DFT results

| formula | symmetry | system | theory | remark | ω_max(Γ) [1/cm] | lab value |
|---|---|---|---|---|---|---|
| Ga2CuIr4Mn | No. 123 | - | PET-OMat-S (machine-learned potential) | not the ground state; without LO-TO splitting | 267 | - |
| ZnPt5Si | No. 123 | - | DFT (PBEsol) | without LO-TO splitting | 384 | - |
| HgPbS2 | No. 156 | - | WC | without LO-TO splitting | 305 | - |
| Bi2ZrSb | No. 36 | - | MACE-MPA-0 (machine-learned potential) | without LO-TO splitting | 149 | - |
| SnLa2BaO6 | No. 123 | - | SevenNet-0 (machine-learned potential) | without LO-TO splitting | 489 | - |
| InFeY3 | No. 221 | - | PET-OMat-S (machine-learned potential) | without LO-TO splitting | 167 | - |
| SnMgP2O8 | No. 12 | - | MACE-MPA-0 (machine-learned potential) | without LO-TO splitting | 1161 | - |
| AlNiTa6 | No. 200 | - | DFT (PBEsol) | without LO-TO splitting | 313 | - |
| CrFe3 | R-3m | - | MACE-MPA-0 (machine-learned potential) | without LO-TO splitting | 240 | - |
| AgPd8 | No. 139 | - | DFT (PBEsol) | without LO-TO splitting | 201 | - |
| carbon bisulfide (CS2) | No. 136 | +2.25% biaxial strain in the (001) plane | HSE06+D3 | without LO-TO splitting | 1555 | unstrained CS2 (Cmce): highest zone-centre phonon 1530 cm⁻¹ (ATR infrared) |
| PtKF3 | No. 221 | - | PET-MAD-S 1.6 (machine-learned potential) | without LO-TO splitting | 454 | - |
| Ti4FeAl5 | P4/mmm | - | PET-OMat-S (machine-learned potential) | without LO-TO splitting | 335 | - |
| Sn2AgAuCu | No. 156 | - | PET-OMat-S (machine-learned potential) | without LO-TO splitting | 180 | - |
| Ga3Ag2Ba | No. 191 | - | PET-OMAD-S (machine-learned potential) | without LO-TO splitting | 178 | - |
| P2S2Se | Immm | - | DFT-LDA | without LO-TO splitting | 333 | - |
| YFe2 | Fd-3m | - | PET-OMat-S (machine-learned potential) | without LO-TO splitting | 228 | - |
| AuNaSe | No. 63 | - | BEEF-vdW | without LO-TO splitting | 216 | - |
| GaBPAs | No. 160 | - | PET-MAD-S 1.6 (machine-learned potential) | without LO-TO splitting | 705 | - |
| Ga4Se3S | No. 186 | - | MACE-MPA-0+D3(BJ) (machine-learned potential) | without LO-TO splitting | 314 | Ga4Se3S (alloy, P-6m2): highest zone-centre phonon 324.9 cm⁻¹ (300 K, Raman scattering) |
| CdVO3 | I4/mcm | - | MACE-MPA-0 (machine-learned potential) | without LO-TO splitting | 715 | - |
| Tl2SrAs2 | No. 166 | - | SevenNet-l3i5 (machine-learned potential) | without LO-TO splitting | 146 | - |
| SnGe8Si3 | No. 156 | - | GFN1-xTB (tight binding) | without LO-TO splitting | 365 | - |
| MgZnSeTe | R3m | - | PET-MAD-S 1.6 (machine-learned potential) | without LO-TO splitting | 302 | - |